Th3Si2 (P4/mbm): calculated and measured properties

Lattice constant a. In the lab it is 7.835 Å (diffraction), 7.84 Å (x-ray diffraction) and 7.841 Å (tetragonal). Calculations give 7.874 Å with revPBE, 7.828 Å with SCAN, 7.701 Å with LDA, 7.868 Å with optB88-vdW, 7.855 Å with r2SCAN, 7.842 Å with PBE, 7.874 Å with PBE0, 7.791 Å with vdW-DF-cx, 7.819 Å with optB86b-vdW, 7.849 Å with HSE06, 7.855 Å with BEEF-vdW, 7.748 Å with PBEsol, 7.928 Å with rVV10 and 7.825 Å with rev-vdW-DF2.

Lattice constant c. In the lab it is 4.154 Å (diffraction), 4.166 Å (tetragonal) and 4.152 Å (x-ray diffraction). Calculations give 4.16 Å with PBE, 4.254 Å with BLYP, 4.171 Å with optB88-vdW, 4.15 Å with r2SCAN+rVV10, 4.145 Å with HSE06, 4.169 Å with r2SCAN, 4.179 Å with revPBE, 4.141 Å with SCAN, 4.111 Å with HSEsol, 4.095 Å with LDA, 4.115 Å with PBEsol, 4.117 Å with vdW-DF-cx, 4.131 Å with PBE0 and 4.224 Å with B3LYP.

Volume. Measurements give 25.50 Å³/atom (diffraction). Calculations give 25.06 Å³/atom with PET-MAD (a learned potential that was trained on r2SCAN), at its own relaxed structure and not DFT's, 25.59 Å³/atom with MACE-MPA-0 (a learned potential that was trained on PBE), at its own relaxed structure and not DFT's, 25.72 Å³/atom with r2SCAN, 25.61 Å³/atom with PBE0, 25.59 Å³/atom with PBE, 25.91 Å³/atom with revPBE, 25.63 Å³/atom with HSE06, 25.1 Å³/atom with HSEsol, 24.29 Å³/atom with LDA, 25.74 Å³/atom with r2SCANh, 24.71 Å³/atom with PBEsol, 25.06 Å³/atom with OFR2, 25.69 Å³/atom with BEEF-vdW and 26.84 Å³/atom with B3LYP.

Formation energy. Experiment gives -279.6 kJ/mol, or -0.5796 eV/atom (formation enthalpy, 298 K). Calculations give -0.683 eV/atom with r2SCAN, -0.694 eV/atom with r2SCAN+D4, -0.666 eV/atom with vdW-DF3-opt2, -0.656 eV/atom with LDA, -0.688 eV/atom with PBEsol, -0.704 eV/atom with r2SCAN+rVV10, corrected for spin-orbit coupling, -0.777 eV/atom with HSEsol, -0.787 eV/atom with PBE0, -0.691 eV/atom with r2SCAN+rVV10, -0.707 eV/atom with AM05, -0.799 eV/atom with HSE06, -0.73 eV/atom with RPA, on the r2SCAN structure, -0.815 eV/atom with HSE06+D3 and -0.634 eV/atom with SCAN.

Density. Measurements give 9.79 g/cm³ (X-ray) and 9.75 g/cm³ (tetragonal, theoretical (X-ray) density). Calculations give 9.77 g/cm³ with PBE and 9.71 g/cm³ with r2SCAN.